According to MACE-MPA-0 (machine-learned potential), Pt₃C (R3̄c) has a formation energy from the elements of 0.41 eV per atom. According to OFR2, Nb6PdPt (Pm-3) has a formation energy from the elements of -0.30 eV per atom. According to MS2, ZrRhAl₅ (P4/mmm) has a formation energy from the elements of -0.62 eV per atom. According to DFT (r2SCAN), Rb₅AuI₄ (I4/mmm) has a formation energy from the elements of -1.52 eV per atom. At the r2SCAN+SOC level, Li4Br2IClF4 (Amm2) shows a formation energy from the elements of -1.97 eV per atom. According to r2SCAN+rVV10, MgGaTlSe₂Te₂ (C2) has a formation energy from the elements of -0.59 eV per atom. At the hybrid DFT (HSE06) level, Sr2AgAl (P4/mmm) (remark: doubtful: it includes the strain energy of another functional's geometry) shows a formation energy from the elements of -0.13 eV per atom. At the hybrid DFT (HSE06) level, ZrW2Mo5 (I4/mmm) shows a formation energy from the elements of 0.01 eV per atom. According to RPA@r2SCAN, Ti2PdN (R-3m) has a formation energy from the elements of -1.15 eV per atom. At the hybrid DFT (HSE06) level, Au₂Cu₂In (C2/m) shows a formation energy from the elements of -0.12 eV per atom. At the PET-MAD-S 1.6 (machine-learned potential) level, La₄Ga₂N (I4/mmm) shows a formation energy from the elements of -0.80 eV per atom. According to PET-OMat-S (machine-learned potential), LaNiSb (F4̄3m) has a formation energy from the elements of -0.85 eV per atom. At the DFT (r2SCAN) level, Zr₂Rh₂AsP (P4̄m2) shows a formation energy from the elements of -1.17 eV per atom. According to optB88-vdW, Ag2CdGeS2Te2 (Fmm2) (remark: doubtful: it includes the strain energy of another functional's geometry) has a formation energy from the elements of -0.24 eV per atom. At the optB88-vdW level, AlYSn₂ (I4/mmm) (remark: doubtful: it includes the strain energy of another functional's geometry) shows a formation energy from the elements of -0.33 eV per atom. At the MS-PBEl level, Sc3AlC (P63/mmc) shows a formation energy from the elements of -0.50 eV per atom. According to optPBE-vdW, PbNi₂Sn₂O₇ (I4/mmm) (remark: not the ground state) has a formation energy from the elements of -1.29 eV per atom. According to SCAN, ScCuSe₂ (R3̄m) (remark: doubtful: it includes the strain energy of another functional's geometry) has a formation energy from the elements of -1.14 eV per atom. According to DFT-LDA, Nb3Ge2Sn (P3m1) has a formation energy from the elements of 0.41 eV per atom. At the DFT (PBEsol) level, scheelite-type BiAsO₄ shows a formation energy from the elements of -1.39 eV per atom. Measurements on BiAsO4 (phase not stated) find a formation enthalpy of -795.21 kJ/mol (298.15 K). At the SCAN level, CoNi₄ (Immm) (remark: doubtful: it includes the strain energy of another functional's geometry) shows a formation energy from the elements of -0.01 eV per atom. At the DFT (r2SCAN) level, Ba₂SrAl₂MoO₉ (P3̄m1) shows a formation energy from the elements of -3.00 eV per atom. At the DFT (r2SCAN) level, TlKHgTe (F-43m) shows a formation energy from the elements of -0.58 eV per atom. According to optB86b-vdW, Hf₂MoN (Immm) (remark: doubtful: it includes the strain energy of another functional's geometry) has a formation energy from the elements of -0.74 eV per atom. According to WC, Li₂SrTe₂ (P3̄m1) has a formation energy from the elements of -1.37 eV per atom. At the DFT (r2SCAN) level, Si2Sb2Te5Se (P1) (remark: doubtful: it includes the strain energy of another functional's geometry) shows a formation energy from the elements of -0.18 eV per atom. According to MS2, LaPt₂Zn₂ (P4/mmm) has a formation energy from the elements of -0.76 eV per atom. At the WC level, Sn₃Si₁₁ (R3m) (remark: doubtful: it includes the strain energy of another functional's geometry) shows a formation energy from the elements of 0.12 eV per atom. At the MS-B86bl level, Sr₂PbO₄ (P2₁/m) shows a formation energy from the elements of -1.80 eV per atom. When Sr2PbO4 (Pbam) is measured, the formation enthalpy is -1565 kJ/mol (powder, 298.15 K, isoperibol solution calorimetry in 6M HCl). At the hybrid DFT (HSE06) level, NaLiSe (R3̄m) shows a formation energy from the elements of -1.16 eV per atom. At the optB88-vdW level, Rb₂SeI₄ (I4/mmm) shows a formation energy from the elements of -1.19 eV per atom. According to RPA@r2SCAN, RuAl (P4/mmm) has a formation energy from the elements of -0.64 eV per atom. When RuAl (Pm-3m) is measured, the formation enthalpy is -120 kJ/mol.